We ran SCAN on InLaLi2 (Fm-3m) and found that its cell volume per atom is 22.3 A^3/atom.

We ran GGA-PBE on zirconium disilicide (Fddd) and found that its compression modulus is 131 GPa.

We ran GGA-PBEsol on NiPRe (F-43m) and found that its formation energy per atom is 0.53 eV/atom.

We ran r²SCAN on Mo2PtTe8Ti (Pmm2) and found that its DOS near EF (about ±0.4 eV) is 0.227 states/eV per atom.

When TiAl2 (Cmmm) (+0.75% uniaxial strain along [001]) is calculated with GGA-PBE, the cell volume per atom is 16.0 A^3/atom. Experiment gives unstrained TiAl2 (Cmmm) a volume of 16.09 Å³/atom (diffraction).

We ran SevenNet-0+D3(BJ) (machine-learned potential) on γ-lithium arsenate (-1.5% (001) biaxial strain) and found that its elastic strain energy is 1.992 meV/atom and its average in-plane stress (tensile positive) is -2.003 GPa.

When HgZn2PAs (P4mm) is calculated with LDA, the DOS near EF (about ±0.2 eV) is 0.425 states/eV per atom.

We ran GGA-PBE on Pt4Bi7Sb (R3) (+5.4% shear strain between [1-100] and [11-20]) and found that its DOS near EF (about ±0.4 eV) is 0.392 states/eV per atom, its elastic strain energy is 6.573 meV/atom and its σ_shear is 1.424 GPa.

We ran PBE+D3(BJ) on NaS2 (P63/mmc) and found that its cell volume per atom is 18.6 A^3/atom. Experiment gives NaS2 (I-42d) a volume of 22.62 Å³/atom (diffraction).

When GeSiW (Cm) (uniaxial [010] strain of -3%) is calculated with GGA-PBEsol, the DOS near EF (about ±0.4 eV) is 0.214 states/eV per atom, the elastic strain energy is 14.17 meV/atom and the σ_uniaxial (tensile > 0) is -10.58 GPa.

We ran PET-OMat-S (machine-learned potential) on YCrAsS (P4/nmm) (remark: doubtful: it relaxed to a cell whose proportions differ from the given one's by over 8%) and found that its formation energy per atom is -0.90 eV/atom.

We ran PBE+D3(BJ) on 2H-tin disulfide (-0.8% (0001) biaxial strain) and found that its strain component in the direction normal to (0001) is 0.702 %.

When C2Cr4SiZn (P-6m2) (+1.6% (0001) biaxial strain) is calculated with PET-OMAD-S (machine-learned potential), the cell volume per atom is 10.7 A^3/atom.

When AlAs4Sb3 (Pmm2) (using the In3AlAs4 cell parameters) is calculated with GGA-PBE, the DOS near EF (about ±0.2 eV) is 0.458 states/eV per atom.

We ran r²SCAN on As2Cl2SnV (P2/m) and found that its computed VBM–CBM gap is 0.00 eV.

When Co2Fe3Ti (Cmmm) (-2% (010) biaxial strain) is calculated with GGA-PBE (remark: doubtful), the DOS near EF (about ±0.2 eV) is 0.762 states/eV per atom, the spin polarization around the Fermi energy is -44.55 %, the largest atomic spin magnetic moment is 2.407 μB, the elastic strain energy is 10.46 meV/atom and the average in-plane stress (tensile positive) is -6.964 GPa.

When H5K3Zn (I4/mcm) (-0.75% (001) biaxial strain) is calculated with GGA-PBEsol, the computed VBM–CBM gap is 3.51 eV.

When NbW2 (I4/mmm) (+1.6% (001) biaxial strain) is calculated with GGA-PBE, the a-axis lattice constant is 3.267 angstrom, the c-axis lattice parameter is 9.570 angstrom, the ρ_calc is 14.98 g/cm³, the mean distance to the closest neighbouring atom is 2.790 angstrom, the shortest W–X distance (X in the first shell) is 2.773 angstrom and the longest W–X distance (X = first-shell neighbor) is 2.824 angstrom.

When As4OsRu (P2/m) (uniaxial ε_[001] = +1.5%, ε⊥ = 0) is calculated with GGA-PBE, the mean distance to the closest neighbouring atom is 2.492 angstrom, the shortest As–X distance (X in the first shell) is 2.492 angstrom and the longest As–X distance (X = first-shell neighbor) is 2.540 angstrom.

We ran PBE+D3 on Mg3Zn5S4Se4 (Pm) (-1.5% uniaxial strain along [010]) and found that its harmonic average of the effective mass of holes over crystal directions is 0.398 m0.

When CsCl-type CuPd (+1% (001) biaxial strain) is calculated with revPBE, the cell volume per atom is 14.0 A^3/atom. In experiments on unstrained CuPd (Pm-3m), the volume is 13.34 Å³/atom (diffraction).

When FHgMgN (P3m1) is calculated with SevenNet-0 (machine-learned potential), the cell volume per atom is 15.9 A^3/atom.

When Al4MgO8Pb (F-43m) is calculated with GGA-PBEsol (remark: doubtful), the harmonic average of the effective mass of holes over crystal directions is 1.846 m0.

We ran PET-OMAD-S (machine-learned potential) on K2CdSiSe4 (I-4) (+0.5% uniaxial strain along [110]) (remark: without LO-TO splitting) and found that its maximum zone-center phonon frequency (no LO-TO splitting) is 407 cm⁻¹.